crystal; symmetry; system; theory; remark; highest Γ-point phonon frequency [1/cm]; observed
wurtzite ZnS; P63mc; +1.5% uniaxial strain along [0001]; PET-OMat-S+D3(BJ) (machine-learned potential); without LO-TO splitting; 329; unstrained ZnS (F-43m): highest zone-centre phonon 276.9 cm⁻¹ (inelastic neutron scattering at room temperature)